{"formula": "hexagonal Hf₃S₈W", "sg": "P6̄m2", "xc": "rSCAN", "density of states N(E) averaged over approximately E_F ± 0.4 eV [states/eV per atom]": 0.229}
{"formula": "tetragonal ordered MgMnSi₀.₇₅Ge₀.₂₅", "sg": "I4mm", "xc": "PBEsol+SOC", "remark": "not the ground state", "density of states N(E) averaged over approximately E_F ± 0.4 eV [states/eV per atom]": 0.567, "maximum local spin moment [Bohr magnetons]": 2.047, "maximum absolute local orbital moment [Bohr magnetons]": 0.023}
{"formula": "CdPbGePAs", "sg": "P1", "xc": "vdW-DF2", "density of states N(E) averaged over approximately E_F ± 0.4 eV [states/eV per atom]": 0.257}
{"formula": "triclinic ordered Pt₅Sn₀.₅Ge₀.₅", "sg": "P1̄", "xc": "optB88-vdW", "density of states N(E) averaged over approximately E_F ± 0.4 eV [states/eV per atom]": 0.863, "alloy formation enthalpy from the C2/m parent compounds Pt₅Ge and Pt₅Sn [meV atom⁻¹]": 11.64}
{"formula": "tetragonal Al₂Ta", "sg": "P4/mmm", "xc": "LDA", "density of states N(E) averaged over approximately E_F ± 0.4 eV [states/eV per atom]": 0.659}
{"formula": "hexagonal In₂NiZr₆", "sg": "P6̄2m", "xc": "r²SCAN", "density of states N(E) averaged over approximately E_F ± 0.4 eV [states/eV per atom]": 1.085}
{"formula": "hexagonal C₂SiTa₂Zr", "sg": "P6₃mc", "case": "on the lattice of ZrTa2AlC2", "xc": "GGA-PBEsol", "density of states N(E) averaged over approximately E_F ± 0.4 eV [states/eV per atom]": 0.381}
{"formula": "orthorhombic AlPt₂Sc₃", "sg": "Immm", "xc": "GGA-PBEsol", "density of states N(E) averaged over approximately E_F ± 0.4 eV [states/eV per atom]": 0.622}
{"formula": "triclinic AgC₂F₆O₆Se₂", "sg": "P1̄", "xc": "rVV10", "density of states N(E) averaged over approximately E_F ± 0.4 eV [states/eV per atom]": 0.169, "maximum zone-centre phonon frequency ω_max of the modelled cell [cm-1]": 1110}
{"formula": "La6Zn3Cd", "sg": "Amm2", "xc": "r²SCAN", "density of states N(E) averaged over approximately E_F ± 0.4 eV [states/eV per atom]": 1.029, "maximum zone-centre phonon frequency ω_max of the modelled cell [cm-1]": 141.2, "alloy formation enthalpy from the I4/mmm parent compounds La₃Zn₂ and La₃Cd₂ [meV atom⁻¹]": 8.657}
{"formula": "Sr2Ca2Ru4Si3Ge", "sg": "I4mm", "xc": "r²SCAN", "density of states N(E) averaged over approximately E_F ± 0.4 eV [states/eV per atom]": 0.386, "maximum zone-centre phonon frequency ω_max of the modelled cell [cm-1]": 383.6, "alloy formation enthalpy from the P4mm parent compounds SrCaRu₂Ge₂ and SrCaRu₂Si₂ [meV atom⁻¹]": -3.446}
{"formula": "orthorhombic AlTa₂Ti₃W₆", "sg": "Imm2", "xc": "SOGGA", "density of states N(E) averaged over approximately E_F ± 0.4 eV [states/eV per atom]": 0.927, "alloy formation enthalpy from the Imm2 parent compounds TaW₂Ti and AlW₂Ti [meV atom⁻¹]": 28.34}
{"formula": "orthorhombic Ni₂Ta", "sg": "Cmmm", "xc": "r²SCAN", "density of states N(E) averaged over approximately E_F ± 0.4 eV [states/eV per atom]": 1.090, "maximum zone-centre phonon frequency ω_max of the modelled cell [cm-1]": 242.1}
{"formula": "tetragonal ordered Sc₂Hf₀.₅Zr₀.₅Co₃", "sg": "I4/mmm", "xc": "HSEsol", "density of states N(E) averaged over approximately E_F ± 0.4 eV [states/eV per atom]": 0.342, "electron spin polarization in an energy window around E_F [%]": 24.99, "maximum local spin moment [Bohr magnetons]": 1.441, "alloy formation enthalpy from the P4/mmm parent compounds Sc₂ZrCo₃ and Sc₂HfCo₃ [meV atom⁻¹]": 0.107}
{"formula": "MoNb2N3", "sg": "P63/mmc", "xc": "vdW-DF3-opt2", "density of states N(E) averaged over approximately E_F ± 0.4 eV [states/eV per atom]": 0.386}
{"formula": "Cu5AuGa2", "sg": "I4/mmm", "xc": "r²SCAN", "density of states N(E) averaged over approximately E_F ± 0.4 eV [states/eV per atom]": 0.292, "maximum zone-centre phonon frequency ω_max of the modelled cell [cm-1]": 236.7}
{"formula": "orthorhombic As₂CaMnRh", "sg": "F222", "xc": "r²SCAN+rVV10", "density of states N(E) averaged over approximately E_F ± 0.4 eV [states/eV per atom]": 0.525}
{"formula": "orthorhombic MnPt (platinum manganese)", "sg": "Pmma", "xc": "OFR2", "density of states N(E) averaged over approximately E_F ± 0.4 eV [states/eV per atom]": 0.475, "maximum local spin moment [Bohr magnetons]": 3.806, "measured": "MnPt (P4/mmm): ordered moment 4.3 μB (for Mn, at room temperature)"}
{"formula": "Ti5HfN6", "sg": "P-3m1", "xc": "AM05", "density of states N(E) averaged over approximately E_F ± 0.4 eV [states/eV per atom]": 0.387}
{"formula": "monoclinic As₃CuPb₂", "sg": "Cc", "xc": "r²SCAN+SOC", "density of states N(E) averaged over approximately E_F ± 0.4 eV [states/eV per atom]": 0.208}
{"formula": "rhombohedral Ag₃O₂", "sg": "R3̄m", "xc": "r²SCAN", "density of states N(E) averaged over approximately E_F ± 0.4 eV [states/eV per atom]": 0.541, "maximum zone-centre phonon frequency ω_max of the modelled cell [cm-1]": 562.1}
{"formula": "monoclinic GaVZn₂", "sg": "C2/m", "xc": "v2-sregTM", "density of states N(E) averaged over approximately E_F ± 0.4 eV [states/eV per atom]": 0.358}
{"formula": "tetragonal BaLaSr₈Zn₂", "sg": "I4/mmm", "xc": "r²SCAN+SOC", "density of states N(E) averaged over approximately E_F ± 0.4 eV [states/eV per atom]": 1.278, "alloy formation enthalpy from the P4/mmm parent compounds Sr₄LaZn and Sr₄BaZn [meV atom⁻¹]": 22.30}
{"formula": "trigonal C₆Ta₅Zr", "sg": "P3̄m1", "xc": "WC", "density of states N(E) averaged over approximately E_F ± 0.4 eV [states/eV per atom]": 0.302}